Computed values

Crystal, Symmetry, experimental value, Functional, Remark, Result
SrCaSb4, "Pm, No. 6", -, r2SCAN+rVV10, -, avg. Bader charge (Sr) 1.38 e; avg. Bader charge (Ca) 1.40 e; avg. Bader charge (Sb) -0.69 e
AgInTeSe, "I212121, No. 24", -, r2SCAN+rVV10, -, pressure derivative of the band gap 32.9 meV/GPa; theoretical change in band gap per unit volumetric strain -1.58 eV; theoretical change in the smallest direct energy gap per unit volumetric strain -1.58 eV; bulk modulus (K) 48.1 GPa
CuGe2P3, "Imm2, No. 44", -, HSE06 with spin–orbit coupling, -, "m*_DOS,h 1.3 m_e; valence band effective density of states Nv at room temperature 3.8e+19 cm^-3"
GeP2Se6, "R3, No. 146", -, r2SCAN+rVV10, -, bulk/shear modulus ratio 1.50; longitudinal wave velocity 3.14 km/s; transverse sound velocity 1.87 km/s; average sound velocity 2.07 km/s; θD 211 K; minimum lattice thermal conductivity 0.45 W/mK
LaAu2Ge2, "P4/nmm, No. 129", -, r²SCAN, -, electric field gradient (EFG) Vzz at lanthanum nuclei 2.31 ×10²¹ V/m²; (Vxx − Vyy)/Vzz at the La site 0.00; magnitude of the La quadrupole coupling constant 11.5 MHz; highest pure quadrupole resonance frequency of lanthanum 2.47 MHz
C4H10NO5P, "P-1, No. 2", "volume 9.61 Å³/atom (293 K, diffraction)", r2SCAN+rVV10, -, atomic volume 8.6 Å3/atom
ScHfAu6, "Pmm2, No. 25", -, r²SCAN, -, shortest Au–Au distance 2.85 Å; NN Hf–Au separation 2.87 Å; NN Sc–Au separation 2.88 Å
Mg2RhIrO6, "R3, No. 146", -, r²SCAN, -, N_4d(EF) of Rh in states/(eV·Rh atom) 0.51; N_5d(EF) of Ir in states/(eV·Ir atom) 1.15; N_2p(EF) of O in states/(eV·O atom) 0.18
Pd2RhTe4, "C2/m, No. 12", -, r²SCAN, -, stiffness matrix element C46 -3.3 GPa
Na3Th(CO3)4, "R32, No. 155", -, r²SCAN, -, ΔEf -1.95 eV atom⁻¹
KAg2, P63/mmc, -, r²SCAN, "metallic, and in good metals electrons carry most of the heat", bulk/shear modulus ratio 2.20; longitudinal wave velocity 3.23 km/s; transverse sound velocity 1.72 km/s; average sound velocity 1.92 km/s; θD 198 K; minimum lattice thermal conductivity 0.45 W/mK
V12Co3Ni, Pmmm, -, r²SCAN, -, imaginary dielectric function ε2 (interband only) at 0.5 eV 112; imaginary dielectric function ε2 (interband only) at 0.75 eV 78; imaginary dielectric function ε2 (interband only) at 1 eV 66; imaginary dielectric function ε2 (interband only) at 1.25 eV 63; imaginary dielectric function ε2 (interband only) at 1.5 eV 61; imaginary dielectric function ε2 (interband only) at 2 eV 41